Simulation summary

crystal, space group, system, theory, remark, formation energy [eV per atom], expt.
AuCu₃, No. 139, -, LAK, doubtful: it includes the strain energy of another functional's geometry, 0.0, AuCu3 (Pm-3m): formation enthalpy -28.45 kJ/mol (quoted from Orr)
MnFePtNi₃, No. 47, superlattice with 1/1 periodicity, PET-OMat-S (machine-learned potential), -, -0.1, -
SrRhNiBiSb, P4/nmm, 1 + 1 superlattice, mBEEF, doubtful: it includes the strain energy of another functional's geometry, -0.6, -
Hf2Zn, I4/mmm, -, vdW-DF3-opt1, -, -0.2, -
FeCo₂Ir₂ZnGa₂, No. 123, superlattice with 2/2 periodicity, GGA-PBEsol, -, -0.3, -
V₂Ru₃Ir₃, No. 166, superlattice with 2/2 periodicity, r2SCAN+SOC, doubtful: it includes the strain energy of another functional's geometry, -0.3, -
NiAs-type aluminium arsenide, No. 194, -, OFR2, -, -0.3, AlAs (F-43m): formation enthalpy -116.3 kJ/mol (298.15 K)
Cu₂CrSbTe₄, No. 166, superlattice with 1/1 periodicity, GGA-PBEsol, -, 0.2, -